1. zinc-blende AlP in F-43m: GW (G₀W₀@PBEsol) computed bandgap energy 2.2 eV; vs experiment: band gap 2.42 eV (zincblende, 300 K, indirect)
2. NaCl-type INa: HSEsol computed bandgap energy 4.6 eV; vs experiment: band gap 5.8 eV
3. NbO5V(010) surface in #8, 7.4 Å thin film: HSE03 computed bandgap energy 3.1 eV
4. SeTeZn2(100) surface in #31, 4.1 Å thin film: GGA-PBEsol computed bandgap energy 2.7 eV; vs experiment: bulk ZnSe0.5Te0.5 (alloy, F-43m): band gap 2.3 eV
5. BaC2MgO6 in #166: LDA computed bandgap energy 3.9 eV
6. CdIn4MgO8 in #216: HSE06@PBE computed bandgap energy 2.9 eV
7. Mo3RbTe3(0001) surface in #176, 6.9 Å thin film: GGA-PBEsol computed bandgap energy 0.0 eV
8. NNaO2 in #44: BLYP computed bandgap energy 2.4 eV; vs experiment: optical gap 3.14 eV (293 K)
9. wurtzite CdTe(10-10) surface, 16.1 Å thin film: PBE0@PBE computed bandgap energy 2.4 eV; vs experiment: CdTe (P63mc): band gap 1.47 eV (film, UV-Vis absorption)
10. AlSb(110) surface, 15.4 Å thin film: HSE06@PBE computed bandgap energy 1.2 eV; vs experiment: bulk AlSb (zincblende, F-43m): band gap 1.65 eV
11. β-N4Sn3(0001) surface, 6.9 Å thin film: HSE computed bandgap energy 0.9 eV; vs experiment: bulk N4Sn3 (γ, spinel, Fd-3m): band gap 1.6 eV (direct, approximate)
12. HfO4Zr(010) surface in #11, 7.1 Å thin film: HSE06@PBE computed bandgap energy 5.6 eV
13. Ta2PdSe6 in C2/m, sheet, 1 layer: vdW-DF-cx computed bandgap energy 0.0 eV; vs experiment: bulk Ta2PdSe6 (C2/m): band gap 0 eV (a metal, no gap)
14. F2Sr, (110) slab, ≈8-Å-thick layer: r2SCAN+SOC computed bandgap energy 6.4 eV
15. rutile O2Ti(110) surface, 6.5 Å thin film: LDA computed bandgap energy 2.3 eV; vs experiment: bulk O2Ti (rutile, P42/mnm): band gap 3.03 eV (bulk)
16. BaSi(100) surface in #63, 12.3 Å thin film: r2SCAN+SOC computed bandgap energy 0.0 eV
17. Co3Fe2Ga in #123: LDA computed bandgap energy 0.0 eV
18. MoPb2(0001) surface in #180, 12.6 Å thin film: GGA-PBE computed bandgap energy 0.0 eV
19. OPb in #129: rVV10 computed bandgap energy 1.2 eV; vs experiment: band gap 1.9 eV (tetragonal alpha-OPb, optical measurement)
20. BiSbTe3 in #12, two-dimensional crystal, 2L: r2SCAN+D4 computed bandgap energy 0.6 eV
21. GaS8V4(001) surface in #216, 9.8 Å thin film: GGA-PBE computed bandgap energy 0.0 eV; vs experiment: bulk GaS8V4 (F-43m): band gap 0.2 eV (single crystal, 300 K, extrapolation of the optical conductivity edge)
22. GeBi2Te4 in R-3m, sheet, 2 layers: LDA computed bandgap energy 0.6 eV; vs experiment: bulk GeBi2Te4 (trigonal, R-3m): band gap 0.19 eV
23. L12 MnPt3 in Pm-3m, (111) surface, 8.9 Å film: GGA-PBEsol computed bandgap energy 0.0 eV
24. AsO6PbSb in #149: GW (G₀W₀@PBE) computed bandgap energy 3.6 eV
25. antifluorite Li2Te(110) surface in #225, 11.5 Å thin film: HSE06@PBE computed bandgap energy 3.3 eV
26. rock-salt NY(110) surface, 6.9 Å thin film: TPSS computed bandgap energy 1.0 eV; vs experiment: bulk NY (Fm-3m): band gap 1.5 eV
27. 2H-WTe2 in P63/mmc, sheet, 4 layers: HSE06@PBE computed bandgap energy 1.3 eV; vs experiment: WTe2 (6-layer polytype, Pmn21): band gap 0.03 eV (film, doped, 2 layers, 10 K, ARPES)
28. cassiterite (O2Sn), (100) face, 9.7 Å thin film: r2SCAN+D3(BJ) computed bandgap energy 2.2 eV; vs experiment: bulk O2Sn (P42/mnm): band gap 3.6 eV (bulk)
29. InN: HSE03 computed bandgap energy 0.4 eV; vs experiment: band gap 0.68 eV (300 K, direct)
30. As2GaIn(11-20) surface in #156, 8.3 Å thin film: GGA-PBEsol computed bandgap energy 1.2 eV; vs experiment: Ga0.5In0.5As (alloy, F-43m): band gap 0.72 eV (polycrystal, 300 K, direct, n = 5e16 to 2.5e18 cm-3, photoconductivity)
31. demicheleite-(I) (BiIS), (010) face, 6.3 Å thin film: r²SCAN computed bandgap energy 1.8 eV; vs experiment: bulk BiIS (Pnma): band gap 1.5 eV (powder, room-temperature diffuse reflectance)
32. diamond (C): GGA-PBEsol computed bandgap energy 4.0 eV; vs experiment: band gap 5.4 eV (diamond, 298 K)